DFT results

Ga2SeS (space group #164) | rev-vdW-DF2 | E_form: -0.61 eV per atom
BiSb24As7S48 (space group #8) | r²SCAN+D4 | E_form: -0.28 eV per atom
NaGdS2 (space group R-3m) | r²SCAN+rVV10 | E_form: -2.11 eV per atom
cubic K2SiF6 (space group Fm-3m) | r²SCAN+rVV10 | E_form: -3.46 eV per atom; vs experimental value: formation enthalpy = -2966 kJ/mol (cubic)
Zr6CoSn2 (space group P-62m) | DFT-r2SCAN | E_form: -0.45 eV per atom
CuGa7Si8O28 (space group #1), no spin | DFT-r2SCAN | E_form: -2.45 eV per atom
PaSc3 (space group #187) | DFT-PBEsol | E_form: 0.03 eV per atom
C2O (space group #63) | r²SCAN+D4 | E_form: -0.25 eV per atom
AgMg2AlTe4 (space group I-42m) | HSE06+D3 | E_form: -0.67 eV per atom
V2Rh5Si (space group #123) | DFT-r2SCAN | E_form: -0.51 eV per atom
Mn3SnC (space group #221) | DFT-r2SCAN | E_form: -0.09 eV per atom
Li11Sr3 (space group #71) | r²SCAN+rVV10 | E_form: 0.02 eV per atom
sinoite (Si2ON2) | r²SCAN+rVV10 | E_form: -1.87 eV per atom; vs experimental value: formation enthalpy = -925 kJ/mol (sinoite, 298.15 K)
Ta2Al2C (space group P-3m1) | DFT-r2SCAN | E_form: -0.36 eV per atom
MgRh3 (space group Imm2) | DFT-PBEsol | E_form: -0.23 eV per atom
CdAlBiTe (space group #160) | r²SCAN+rVV10 | E_form: -0.25 eV per atom
Mg2Al2Se4S (space group #156) | r²SCAN+rVV10 | E_form: -1.26 eV per atom
CoTh3Te2 (space group #63) | DFT-r2SCAN | E_form: -0.76 eV per atom
Sc2Fe3Ga4 (space group Cmc21) | DFT-r2SCAN | E_form: -0.31 eV per atom
Ac2HgIn (space group #51) | DFT-r2SCAN | E_form: -0.55 eV per atom
CuGaTeSe (space group #9) | DFT-r2SCAN | E_form: -0.45 eV per atom
BiInO4 (space group #109) | DFT-r2SCAN | E_form: -1.29 eV per atom
MgPd2Sn2 (space group Pmmn) | DFT-r2SCAN | E_form: -0.55 eV per atom
Ba16Te7SO40 (space group #2) | r²SCANh | E_form: -2.22 eV per atom
Ca8Mn8VSi7O32 (space group #8) | DFT-HSE06 | E_form: -2.78 eV per atom
CaCuZnGe2 (space group #119) | DFT-r2SCAN | E_form: -0.42 eV per atom
double perovskite Ba2HoSbO6 | DFT-r2SCAN | E_form: -2.98 eV per atom
PbGa2O5 (space group Cmcm) | DFT-HSE06 | E_form: -1.42 eV per atom
Ag3AsSe3 (space group #161) | DFT-r2SCAN | E_form: -0.14 eV per atom; vs experimental value: formation enthalpy = -102 kJ/mol, or -0.151 eV per atom (at 298 K, by electromotive force measurements)
Zr14Al28C34F (space group #146), no spin | DFT-r2SCAN | E_form: -0.57 eV per atom
Y5Mg24 (space group #217) | DFT-r2SCAN | E_form: -0.06 eV per atom; vs experimental value: formation enthalpy = -217 kJ/mol (by calorimetry)
Sc3Pt2In3 (space group #189) | r²SCAN+rVV10 | E_form: -0.96 eV per atom